Calculated properties

[r²SCAN] Ga₄Mn (#229): density of electronic states g(E) within roughly 0.4 eV on either side of the Fermi level = 0.228 states/eV per atom, maximum local spin moment = 1.876 μB; vs lab value: ordered moment 0.8 μB (cubic PtHg4 type, for Mn, 1.5 K, neutron powder diffraction)
[r²SCAN] AlNb₃C₂ (#194): density of electronic states g(E) within roughly 0.4 eV on either side of the Fermi level = 0.268 states/eV per atom
[r²SCAN] W₅TaN₆ (#6), under biaxial strain of +0.8% in the (001) plane: density of electronic states g(E) within roughly 0.4 eV on either side of the Fermi level = 0.444 states/eV per atom, total energy per atom referenced to zero strain = 2.294 meV per atom, mean in-plane stress σ∥ (positive = tensile) = 4.616 GPa
[DFT-LDA] Zr2NbCN2 (Cm), Cm order with 44% unlike pairs (remark: doubtful: the average over energy may be far from the value at the Fermi level itself, and can even change the other way): density of electronic states g(E) within roughly 0.4 eV on either side of the Fermi level = 0.468 states/eV per atom
[vdW-DF] Pb₈Sb₄OH₂ (#139): density of electronic states g(E) within roughly 0.4 eV on either side of the Fermi level = 0.287 states/eV per atom
[DFT-LDA] NiHgO₂ (#166), in the unit cell of CdNiO₂: density of electronic states g(E) within roughly 0.4 eV on either side of the Fermi level = 0.580 states/eV per atom, maximum local spin moment = 0.049 μB
[GFN1-xTB (tight binding)] HgLiC₁₂ (#191): density of electronic states g(E) within roughly 0.4 eV on either side of the Fermi level = 0.105 states/eV per atom, Voigt–Reuss–Hill shear modulus = 63.58 GPa, Hill-averaged Young's modulus = 159.3 GPa, elastic stiffness constant C11 = 653.1 GPa, elastic stiffness constant C12 = 180.2 GPa, elastic stiffness constant C13 = 1.78 GPa
[DFT-LDA] Al₃Ni₃Zr₂Y (#8): density of electronic states g(E) within roughly 0.4 eV on either side of the Fermi level = 0.594 states/eV per atom
[GGA-PBEsol] W2C (Pbcn): density of electronic states g(E) within roughly 0.4 eV on either side of the Fermi level = 0.475 states/eV per atom
[r²SCAN] lacunar spinel GaV₄Se₈ (#216): density of electronic states g(E) within roughly 0.4 eV on either side of the Fermi level = 0.412 states/eV per atom, spin polarization P close to the Fermi level = 21.58 %, maximum local spin moment = 1.401 μB
[optB88-vdW] W₃NbSe₆Te₂ (#6) (remark: doubtful): density of electronic states g(E) within roughly 0.4 eV on either side of the Fermi level = 0.277 states/eV per atom
[r²SCAN] NbTaSe₅ (#63): density of electronic states g(E) within roughly 0.4 eV on either side of the Fermi level = 0.488 states/eV per atom
[GGA-PBEsol] Y3ErNi4Sb4 (P-43m): density of electronic states g(E) within roughly 0.4 eV on either side of the Fermi level = 0.662 states/eV per atom, spin polarization P close to the Fermi level = -58.15 %, maximum local spin moment = 2.626 μB
[GGA-PBE] NbSi₅C₆ (#156), under biaxial strain of -0.8% in the (0001) plane: density of electronic states g(E) within roughly 0.4 eV on either side of the Fermi level = 0.199 states/eV per atom
[PBE+D3] In₃SbBi₂ (#25), under biaxial strain of +2% in the (001) plane (remark: doubtful): density of electronic states g(E) within roughly 0.4 eV on either side of the Fermi level = 0.315 states/eV per atom, total energy per atom referenced to zero strain = 4.513 meV per atom
[rev-vdW-DF2] TiZr₂HfSe₈ (#10), under biaxial strain of +1% in the (100) plane: density of electronic states g(E) within roughly 0.4 eV on either side of the Fermi level = 0.236 states/eV per atom, total energy per atom referenced to zero strain = 1.642 meV per atom, mean in-plane stress σ∥ (positive = tensile) = 1.198 GPa
[r²SCAN] BaW6O18 (P6mm), +3% biaxial strain in the (0001) plane, other dimensions held: density of electronic states g(E) within roughly 0.4 eV on either side of the Fermi level = 0.178 states/eV per atom
[r2SCAN+rVV10] Sb₂Sr₂ZnFe₂O₈ (#139) (remark: doubtful: the average over energy may be far from the value at the Fermi level itself, and can even change the other way): density of electronic states g(E) within roughly 0.4 eV on either side of the Fermi level = 0.195 states/eV per atom, spin polarization P close to the Fermi level = -19.94 %
[GGA-PBEsol] PtSn₂ZrSe₈ (#12), in the unit cell of ZrSn₂PtS₈: density of electronic states g(E) within roughly 0.4 eV on either side of the Fermi level = 0.261 states/eV per atom
[GGA-PBEsol] Ni₇Co₂Fe₃ (#38), +1% [001] uniaxial strain: density of electronic states g(E) within roughly 0.4 eV on either side of the Fermi level = 0.826 states/eV per atom, spin polarization P close to the Fermi level = -50.56 %, maximum local spin moment = 2.754 μB, total energy per atom referenced to zero strain = 0.821 meV per atom, axial stress under uniaxial loading (tensile positive) = 2.738 GPa
[GGA-PBE] Co₂NiAs₂Cl₂ (#8), +1.5% [010]/[001] shear strain: density of electronic states g(E) within roughly 0.4 eV on either side of the Fermi level = 0.680 states/eV per atom, total energy per atom referenced to zero strain = 0.351 meV per atom, shear stress = 0.426 GPa
[r²SCAN] MoTi3Nb2N6 (P4/mmm): density of electronic states g(E) within roughly 0.4 eV on either side of the Fermi level = 0.501 states/eV per atom
[revTPSS] PdWSi (#8), in the unit cell of WGeSi: density of electronic states g(E) within roughly 0.4 eV on either side of the Fermi level = 0.585 states/eV per atom
[AM05] pyrochlore Sb₂Pb₂O₇: density of electronic states g(E) within roughly 0.4 eV on either side of the Fermi level = 0.219 states/eV per atom
[RPBE] Bi₂Pt₃Se₂ (#199): density of electronic states g(E) within roughly 0.4 eV on either side of the Fermi level = 0.275 states/eV per atom
[GGA-PBE] TaNbO4 (P-421m): density of electronic states g(E) within roughly 0.4 eV on either side of the Fermi level = 0.458 states/eV per atom
[GFN1-xTB (tight binding)] MoTi₃S₇Se (#156) (remark: doubtful: it relaxed to a cell whose proportions differ from the given one's by over 8%): density of electronic states g(E) within roughly 0.4 eV on either side of the Fermi level = 0.587 states/eV per atom
[GGA-PBE] Al₆Ni₄HfBa (#191): density of electronic states g(E) within roughly 0.4 eV on either side of the Fermi level = 0.589 states/eV per atom
[PBE+D3(BJ)] Ta4NiS8 (P-3m1): density of electronic states g(E) within roughly 0.4 eV on either side of the Fermi level = 0.561 states/eV per atom
[r2SCAN+rVV10] MoZrHfN₃ (#156): density of electronic states g(E) within roughly 0.4 eV on either side of the Fermi level = 0.403 states/eV per atom
[r²SCAN] Zr2Si6C5Ge3 (P3m1): density of electronic states g(E) within roughly 0.4 eV on either side of the Fermi level = 0.226 states/eV per atom
[GGA-PBEsol] Ti₃NiLa₂O₁₀ (#119), under biaxial strain of +3% in the (110) plane: density of electronic states g(E) within roughly 0.4 eV on either side of the Fermi level = 0.191 states/eV per atom, total energy per atom referenced to zero strain = 16.31 meV per atom, mean in-plane stress σ∥ (positive = tensile) = 7.617 GPa